First-principles data

When InP (F-43m) is measured, the volume is 25.27 Å³/atom (diffraction). With PET-OMAD-S (machine-learned potential), we obtain for InP [P4<sub>2</sub>/mnm] a V/N of 27 A^3/atom.

Calculations on HfV<sub>3</sub>P<sub>2</sub> [I4mm] (+0.75% biaxial strain in the (110) plane) with DFT (r2SCAN) yield a V/N of 14 A^3/atom.

Calculations on InGa2SbAs2 [Cm] with PET-OMat-S (machine-learned potential) yield a V/N of 28 A^3/atom.

With DFT-PBEsol, we obtain for Al<sub>4</sub>PAs<sub>3</sub> [Amm2] (at 2 GPa) a V/N of 22 A^3/atom.

With DFT (r2SCAN), we obtain for GaO [Immm] (at 4 GPa) a V/N of 13 A^3/atom.

Calculations on Sc<sub>6</sub>Os<sub>3</sub>RuAu<sub>2</sub> [I4mm] with DFT-PBEsol yield a V/N of 17 A^3/atom.

With rVV10, we obtain for In3AlTe6 [Cm] a V/N of 34 A^3/atom.

Calculations on GaAl2P3 [Cmc21] with PET-MAD-S 1.6 (machine-learned potential) yield a V/N of 20 A^3/atom.

Calculations on AgCuSn [I4mm] with PET-OMAD-S (machine-learned potential) yield a V/N of 17 A^3/atom.

With hybrid DFT (HSE06), we obtain for Be<sub>3</sub>Hg<sub>2</sub>ZnS<sub>6</sub> [P3m1] a V/N of 19 A^3/atom.

Calculations on Mo<sub>3</sub>N<sub>2</sub> [R-3c] with hybrid DFT (HSE06) yield a V/N of 11 A^3/atom.

In the lab, Mg2Y (P63/mmc) shows a volume of 25.47 Å³/atom (diffraction). Calculations on Mg<sub>2</sub>Y [I4/mmm] with optB88-vdW yield a V/N of 26 A^3/atom.

In the lab, unstrained ScAuGe (P63mc) shows a volume of 18.34 Å³/atom (diffraction). Calculations on ScAuGe [F-43m] (+0.8% uniaxial strain along [111]) with DFT (r2SCAN) yield a V/N of 20 A^3/atom.

Experimentally, BP (F-43m) has a volume of 11.77 Å³/atom (diffraction). Calculations on zinc-blende BP [F-43m] with SCAN0 yield a V/N of 11 A^3/atom.

With PET-OMAD-S (machine-learned potential), we obtain for Si<sub>5</sub>C [P3m1] a V/N of 17 A^3/atom.

Calculations on MgZnO2 [I41/amd] (-2.4% uniaxial strain along [001]) with PET-MAD-S 1.6 (machine-learned potential) yield a V/N of 9 A^3/atom.

With WC, we obtain for CuAl<sub>5</sub> [P2/m] a V/N of 15 A^3/atom.

With r²SCAN+D3(BJ), we obtain for Ta6Te3S [Amm2] a V/N of 21 A^3/atom.

With DFT-PBEsol, we obtain for AgIn [P2<sub>1</sub>/m] a V/N of 20 A^3/atom.

Calculations on TiV<sub>3</sub>In<sub>2</sub>C<sub>2</sub> [P3m1] with DFT (r2SCAN) yield a V/N of 14 A^3/atom.

Calculations on In2Ga3N5 [I-4m2] with DFT-PBEsol yield a V/N of 13 A^3/atom.

With PET-OMat-S (machine-learned potential), we obtain for AlBN<sub>2</sub> [P-4m2] (-1.5% uniaxial strain along [100]) a V/N of 8 A^3/atom.

With hybrid DFT (HSE06), we obtain for Sr<sub>2</sub>HfO<sub>4</sub> [Pbam] (-1.5% biaxial strain in the (001) plane) a V/N of 15 A^3/atom.

Calculations on Sc<sub>3</sub>Ru<sub>3</sub>Ge<sub>2</sub>Si [P-62m] with DFT (LDA) yield a V/N of 15 A^3/atom.

With DFT (r2SCAN), we obtain for Pb2Cd2S3Te [Cm] a V/N of 26 A^3/atom.

With hybrid DFT (HSE06), we obtain for Ti<sub>2</sub>Pt<sub>2</sub>NiCuAl<sub>2</sub> [P-4m2] (-3% uniaxial strain along [001]) a V/N of 14 A^3/atom.

Calculations on Sc<sub>3</sub>Sb<sub>2</sub> [R-3m] with PET-OMAD-S (machine-learned potential) yield a V/N of 25 A^3/atom.

With DFT (r2SCAN), we obtain for Ag<sub>2</sub>AlGaO<sub>4</sub> [P-6m2] (2 + 2 superlattice) a V/N of 12 A^3/atom.

With DFT (LDA), we obtain for In<sub>2</sub>Ga<sub>2</sub>PSbAs<sub>2</sub> [Pm] a V/N of 26 A^3/atom.

With hybrid DFT (HSE06), we obtain for Hf<sub>4</sub>CN [Cmmm] a V/N of 16 A^3/atom.

Calculations on TaMoW3 [I4mm] with DFT (LDA) yield a V/N of 16 A^3/atom.

With EAM (force field), we obtain for MoAu<sub>6</sub>Al [P4/mmm] (remark: not the ground state) a V/N of 17 A^3/atom.